First-principles data

## Mg₃Sc₂Al₈Te₈S₁₀ (space group R3̄m)
DFT (r2SCAN) results
modulus of rigidity: 14 GPa
modulus of elasticity: 35 GPa

## MgWN₂ (space group R3m)
DFT (r2SCAN) results
crystal density: 10.02 g/cc
energy relative to the most stable decomposition products: 42 meV/atom
cohesive energy: 5.85 eV per atom

## RbBa₆SrBi₃Te₃ (space group R3)
r2SCAN+rVV10 results
bulk modulus B_0: 26 GPa

## TaPt₃ (space group Pm3̄m)
DFT-PBEsol results
cell volume per atom: 15.4 Å³/atom
lab value: TaPt3 (Pmmn): volume 15.39 Å³/atom (diffraction)

## Th₃NiPt₂ (space group Cmcm)
DFT (r2SCAN) results
magnetization M: 0.00 μB/atom

## Ca₄Cu₂Te₃(112̄8) surface (space group P3̄m1)
DFT-PBEsol results
work function Φ: 3.39 eV

## Sr3Al2O6 (space group I4/mmm)
r2SCAN, averaged at 300 K, over all directions results
mean hole effective mass m_h*: 1.15 m_0

## SrLa3Al4O12 (space group R-3m)
DFT (r2SCAN) results
bulk modulus B_0: 201 GPa

## Rb₂K₄SeS₂(0001) surface (space group P3̄m1)
DFT (r2SCAN) results
remark: about 0.4 eV more on a face of like energy
depth of the valence band maximum below the vacuum level in semilocal DFT: 2.98 eV
EA (semi-local DFT): 0.48 eV

## IrPt3Ge4 (space group P21/m), (012) surface
DFT (r2SCAN) results
surface formation energy: 1.17 J/m²

## NiPtO3 (space group R3c)
r2SCAN+U results
formation energy per atom: -0.91 eV per atom

## AgAuSc₂O₄ (space group P6̄m2)
hybrid DFT (HSE06) results
calculated E_g^dir: 3.04 eV
calculated E_g^SOC: 2.51 eV
crystal density: 6.88 g/cc
energy relative to the most stable decomposition products: 9 meV/atom